DFT results

| Compound | Space group | Theory | Remark | V/N [A^3/atom] | expt. |
|---|---|---|---|---|---|
| Cu3Au-type Mn3Ge | - | PET-OMat-S (machine-learned potential) | - | 12 | - |
| InBi | P4/nmm | HSE06 | - | 31 | volume 29.88 Å³/atom (diffraction) |
| HfCu4Ga | F-43m | LDA | - | 13 | - |
| orthorhombic Nb5Ni | Cmmm | PBEsol | - | 16 | Nb5Ni (Fd-3m): volume 16.44 Å³/atom (diffraction) |
| monoclinic Sr2ZrTiO6 | C2/m | SevenNet-l3i5 (machine-learned potential) | - | 13 | - |
| orthorhombic Ir6Cu3Mg2Zn | Cmm2 | SOGGA | - | 14 | - |
| orthorhombic ordered Mg0.25Zn0.75O | Pmm2 | PBEsol | - | 12 | - |
| tetragonal Tl2MnSnS4 | I-42m | PBEsol | - | 24 | - |
| orthorhombic SeO2 | Aea2 | r²SCAN+rVV10 | - | 16 | SeO2 (P42/mbc): volume 14.58 Å³/atom (139 K, diffraction) |
| ZrMo2C2 | Immm | r²SCAN+D3(BJ) | - | 13 | - |
| monoclinic GaCuO2 | C2/m | HSE06 | - | 11 | GaCuO2 (R-3m): volume 11.32 Å³/atom (diffraction) |
| orthorhombic ordered Si0.5Ge0.5 | Pmma | r²SCAN | - | 21 | - |
| Y2Co2Te | P-6m2 | HSEsol | doubtful | 22 | - |
| Zr6SnSi | Pm-3 | MS-B86bl | - | 21 | - |
| Y4BiP2Se | P2/m | PBEsol | - | 24 | - |
| trigonal NaMgAuF6 | P312 | SCAN | - | 13 | - |